DFT results

DFT-HSE06 predicts that cubic NaLiMgSn (F-43m) has a theoretical band gap of 0.06 eV.

DFT-r2SCAN gives CaZrF6 (Cmme) a V/N of 12.8 Å³/atom.

r²SCAN+U predicts that monoclinic Li3Mn4O8 (C2/m) has a volume expansion on Li insertion, relative to the empty host of 9.4 %, an average voltage for full Li extraction of 3.37 V, an average lithium binding energy Eb of 3.37 eV/atom, an energy of the fully Li-extracted structure relative to competing phases of 52 meV per atom and an energy above hull (E_hull) of the Li-free host framework of 52 meV per atom.

PBE+U predicts that orthorhombic MnVO3 (Cmcm) has a V/N of 15.4 Å³/atom.

DFT-r2SCAN gives hexagonal Mn3Ir3Ga2B (P-62m) a maximum local magnetic moment of 3.77 μ_B, a saturation magnetization of 1.21 T, a magnitude of the spin polarisation P at the Fermi energy of 13 % and an energetic preference for ferromagnetism over the lowest-lying alternative ordering of 31 meV per magnetic atom.

r²SCAN+U predicts that monoclinic FeZrI4Br2 (C2/m) has a net spin moment of 0.00 μB per atom.

DFT-r2SCAN predicts that NaIn2 (Imma) has a formation energy per atom of -0.24 eV/atom.

r²SCAN+rVV10 predicts that orthorhombic NbCoB2 (Pnma) has a net spin moment of 0.00 μB per atom.

DFT-r2SCAN gives orthorhombic BaAl2S4 (Fdd2) a theoretical density of 2.96 g/cm^3, a decomposition energy ΔEd (compound minus competing phases) of 31 meV per atom and an energy of cohesion of 4.71 eV/atom.

DFT-r2SCAN gives monoclinic Lu4Zn15 (C2/m) a net spin moment of 0.00 μB per atom.

As measured, PbSe (Fm-3m) has a volume of 28.67 Å³/atom (298 K, diffraction). r²SCAN+rVV10 gives rhombohedral PbSe (R-3c) a V/N of 30.5 Å³/atom.

DFT-r2SCAN predicts that orthorhombic LaNi5Ga3 (Cmcm) has a net spin moment of 0.00 μB per atom.

DFT-r2SCAN gives orthorhombic Th2RhSi3 (Fmmm) a theoretical density of 8.73 g/cm^3, an energy of cohesion of 6.22 eV/atom and a N(EF) of 0.309 per eV per atom.

r²SCAN+rVV10 gives trigonal Ca2PbI6 (P-3m1) a V/N of 40.9 Å³/atom.

diffusion Monte Carlo on cohesion (with LDA's fixed nodes) gives KLiYF5 (P21/c) an E_coh (DMC) of 5.19 eV/atom.

r²SCAN+rVV10 predicts that cubic BiXeBr3 (Fd-3m) has a formation energy per atom of -0.59 eV/atom.

DFT-r2SCAN predicts that Tl2RhF5 (P4/mmm) has a net spin moment of 0.00 μB per atom.

DFT-r2SCAN predicts that Mg2Rh3Bi (P-3m1) has a V/N of 16.0 Å³/atom.

DFT-r2SCAN predicts that TiCrGe (P-62m) has a shear elastic modulus of 87 GPa and an E of 211 GPa.

DFT-r2SCAN predicts that MgRuRhH5 (P4mm) has a theoretical density of 5.61 g/cm^3, an energy of cohesion of 3.22 eV/atom and a N(EF) of 0.215 per eV per atom.

In the lab, BiBr3 (P21/c) shows a density of 5.6 g/cm³ and a cohesive energy of 1.96 eV per atom (heats of formation). DFT-PBE gives monoclinic BiBr3 (C2/m) a theoretical density of 4.27 g/cm^3, a decomposition energy ΔEd (compound minus competing phases) of -291 meV per atom and an energy of cohesion of 2.44 eV/atom.

DFT-r2SCAN gives tetragonal NpCoB4 (I4/mmm) (remark: the magnetic order is undecided) a net spin moment of 0.62 μB per atom.

DFT-PBE predicts that cubic Na3TaSe4 (I-43m) has a theoretical density of 4.40 g/cm^3, a decomposition energy ΔEd (compound minus competing phases) of -55 meV per atom and an energy of cohesion of 3.71 eV/atom.

In experiments on CsIO3 (R3m), the band gap is 4.2 eV (powder). DFT-HSE06 predicts that rhombohedral CsIO3 (R3m) has a theoretical band gap of 4.11 eV.